First-principles data

compound  symmetry  functional  calculated band gap [eV]  expt.
Hg3TeI4  P1  HSE06  2.10  -
α-NaFeO2-type BiKS2  -  HSE06  2.14  optical gap 1.55 eV (at room temperature, by diffuse reflectance, on a powder)
NaCd2Bi2  P-3m1  r2SCAN  0.00  -
Sc3LuS6  C2/m  r2SCAN  1.35  -